LaCuOTe [P4/nmm] by r2SCAN+D4 (remark: without LO-TO splitting) -> ω_max(Γ) 412 cm-1
Ru₅W₂ [R3̄m], +1.2% isotropic strain within the (0001) plane by GGA-PBEsol -> volume per atom 14.3 Å3/atom
orthorhombic iron disilicide, P = 2 GPa by HSE -> calculated direct gap E_g,dir 1.784 eV, reciprocal of the direction-averaged inverse hole effective mass 0.265 m0 [expt.: FeSi2 (Cmce) at ambient pressure: hole mass 0.9 m_e (multi-band fit to Udono's measured conductivity); FeSi2 (β, Cmce) at ambient pressure: smallest direct gap 0.87 eV (77 K, optical measurements)]
ordered Sr₀.₇₅Ca₀.₂₅S [P4/mmm] by r²SCAN -> incompressibility 54 GPa
Hf₂O₈Pb₂Zr [C2/m], P = 10 GPa by r²SCAN -> maximum first-shell bond length around oxygen 2.344 Å, volumetric strain -8.900 %
inverse perovskite AlNTi₃, ε_[001] = +3.6%, uniaxial by GGA-PBEsol (remark: doubtful) -> elastic strain energy 4.401 meV/atom
barium platinate (BaPtO₃) [P6₃/mmc] by TPSS -> volume per atom 15.5 Å3/atom
CaGaIr₂Y [Imm2] by r2SCAN-L -> density of states within about 0.2 eV of the Fermi energy 0.543 states/eV per atom